How well do first-principles methods describe Li3Al2 (R-3m)?

### Lattice constant a
| source | value | notes |
|---|---|---|
| r²SCAN+D4 | 4.438 Å | calculated |
| HSEsol | 4.415 Å | calculated |
| vdW-DF-cx | 4.47 Å | calculated |
| PBEsol | 4.43 Å | calculated |
| LDA | 4.372 Å | calculated |
| MS2 | 4.436 Å | calculated |
| revPBE+D3 | 4.312 Å | calculated |
| r²SCAN | 4.439 Å | calculated |
| PBE0 | 4.43 Å | calculated |
| vdW-DF2 | 4.484 Å | calculated |
| HSE06 | 4.433 Å | calculated |
| RPBE | 4.498 Å | calculated |
| PBE | 4.458 Å | calculated |
| vdW-DF3-opt2 | 4.441 Å | calculated |
| experiment | 4.482 Å | powder X-ray diffraction |

### Lattice constant c
| source | value | notes |
|---|---|---|
| BLYP | 14.23 Å | calculated |
| r²SCAN+rVV10 | 14.12 Å | calculated |
| PBE | 14.1 Å | calculated |
| optB86b-vdW | 14.03 Å | calculated |
| HSEsol | 14.11 Å | calculated |
| rev-vdW-DF2 | 14.02 Å | calculated |
| PBE0 | 14.17 Å | calculated |
| HSE06 | 14.07 Å | calculated |
| PBEsol | 14.02 Å | calculated |
| LDA | 13.78 Å | calculated |
| r²SCAN+D3 | 13.96 Å | calculated |
| revPBE | 14.26 Å | calculated |
| B3LYP | 14.26 Å | calculated |
| r²SCAN | 14.12 Å | calculated |
| experiment | 14.18 Å | powder X-ray diffraction |
| experiment | 14.259 Å | - |